Hf2Ti3N5 (C2/m), +1% biaxial strain in the (001) plane by PET-MAD-S 1.6 (machine-learned potential) → volume 10.6 Å³/atom
PbBi2Te4 (I-4m2) by MACE-MPA-0 (machine-learned potential) → volume 36.7 Å³/atom
La₂RuAlO₆ (lanthanum ruthenium aluminum oxide) (P4/mmm, #123) by SevenNet-0 (machine-learned potential) → volume 11.9 Å³/atom
hexagonal InNi₂ (P6₃/mmc, #194), P = 4 GPa by PET-OMat-S (machine-learned potential) → volume 13.6 Å³/atom; vs measured: InNi2 (P63/mmc) at ambient pressure: volume = 12.97 Å³/atom (diffraction)